Computed values

With MACE-MPA-0 (machine-learned potential), we obtain for Pd₂PTe₃ [P3̄m1] (remark: without LO-TO splitting) a highest zone-center phonon of 226 cm⁻¹.

Calculations on AgNi8In3 [R3m] (+1% biaxial strain in the (10-10) plane) with PET-OMat-S (machine-learned potential) yield an energy relative to the unstrained cell of 1.464 meV/atom and a mean in-plane stress, positive in tension of 1.694 GPa.

Calculations on americium(III) oxychloride [P4/nmm] with PBEsol+SOC (remark: doubtful) yield a density of states within about 0.2 eV of the Fermi level of 1.560 states/eV per atom.

Calculations on La₂Rh₄FeAs₃ [P4̄m2] with revTPSS yield a density of states within about 0.2 eV of the Fermi level of 0.584 states/eV per atom, a spin polarisation near the Fermi level of -12.38 % and a largest spin moment on one atom of 2.785 μB.

Calculations on PuSb [P4/mmm] with r2SCAN meta-GGA yield a formation energy of -0.9 eV per atom. Measurements on PuSb (Fm-3m) find a formation enthalpy of -150 kJ/mol (298 K).

With DD-r2SCANH, we obtain for Lu2ScAlO6 [C2/m] (-3% uniaxial strain along [010]) a calculated band gap of 6.5 eV.

Calculations on monoclinic aluminum orthoniobate [C2/m] (+3% [100]/[010] shear strain) with HSE06+BSE yield a binding energy of the lowest direct exciton of 1.100 eV, an energy of the lowest bright exciton of 4.523 eV and a refractive index at 589 nm with excitons of 2.075.

Calculations on ordered Ta₀.₇₅Nb₀.₂₅FeCoGa [P4̄3m] (+3% isotropic strain within the (111) plane) with r2SCAN meta-GGA yield a density of states within about 0.4 eV of the Fermi level of 0.579 states/eV per atom, a spin polarisation near the Fermi level of 42.56 % and a largest spin moment on one atom of 0.834 μB.

With DFT (PBEsol), we obtain for BaCa₂Sn₄ [Immm] a bulk modulus of 38 GPa.

Calculations on Sc2Zr3N4 [P-3m1] with SevenNet-0 (machine-learned potential) yield a shear modulus (Hill average) of 67.41 GPa, a Young's modulus (Hill average) of 178.6 GPa, an elastic constant C11 of 277.3 GPa, an elastic constant C12 of 117.1 GPa, an elastic constant C13 of 120.0 GPa and an elastic constant C33 of 261.2 GPa.

With r2SCAN+rVV10, we obtain for La₃Ag₂NiGa₂Sn [Amm2] a density of states within about 0.4 eV of the Fermi level of 0.601 states/eV per atom.

Calculations on NbSSe [P3m1] with DFT-LDA yield a calculated band gap of 0.0 eV.

With DFT (PBEsol), we obtain for ZrHfO4 [R-3m] a formation energy of -3.5 eV per atom.

Calculations on TiSTe [P3m1] with r2SCAN+D3(BJ) yield a calculated band gap of 0.0 eV.

Calculations on Ca₈Pd₆CuAg [Fmm2] (-4.5% isotropic strain within the (100) plane) with r2SCAN meta-GGA yield a density of states within about 0.4 eV of the Fermi level of 0.373 states/eV per atom, an energy relative to the unstrained cell of 27.12 meV/atom and a mean in-plane stress, positive in tension of -4.152 GPa.

Calculations on SrZn₅ [F4̄3m] with DFT (PBEsol) yield a density of 6.300 g/cm³, a mean distance to the nearest neighbour of 2.827 Å, a lattice constant a of 7.589 Å and a mean distance from the Zn site to its first shell of neighbours of 2.882 Å.

Calculations on perovskite potassium trifluoromagnesate with DFT (PBEsol) yield a volume of 13 Å³ per atom. Experimentally, it has a volume of 12.67 Å³/atom (diffraction).

Calculations on LuGeNO₂ [Imma] with TM yield a calculated band gap of 1.7 eV.

With PET-OMat-S (machine-learned potential), we obtain for BaCoCu₂ [R3̄m] an elastic constant C44 of 5.21 GPa and a Poisson's ratio (Hill average) of 0.342.

Calculations on SrCa2MoN4 [Pmn21] with DFT (PBEsol) yield a volume of 17 Å³ per atom.

With PET-OMat-S (machine-learned potential), we obtain for GaAl₅P₅Sb [P3m1] a shear modulus (Hill average) of 40.79 GPa, a Young's modulus (Hill average) of 103.0 GPa, an elastic constant C11 of 129.4 GPa, an elastic constant C12 of 44.70 GPa, an elastic constant C13 of 38.09 GPa and an elastic constant C33 of 149.5 GPa.

Calculations on TiW₃Co₈ [P3m1] with DFT (PBEsol) yield a density of 12.77 g/cm³, a mean distance to the nearest neighbour of 2.423 Å, a lattice constant a of 4.618 Å, a lattice constant c of 7.538 Å and a mean distance from the W site to its 16 nearest neighbours of 2.736 Å.

Calculations on TiMnFePt [F4̄3m] with DFT (PBEsol) yield a density of states within about 0.2 eV of the Fermi level of 0.475 states/eV per atom, a mean Fermi velocity of 2.978 10⁵ m/s, a spin polarisation near the Fermi level of 42.06 %, a shear modulus (Hill average) of 59.36 GPa, a Young's modulus (Hill average) of 161.9 GPa and an elastic constant C11 of 238.4 GPa.

Calculations on NaSc2AsO6 [R3] with DD-r2SCANH yield a calculated band gap of 6.3 eV.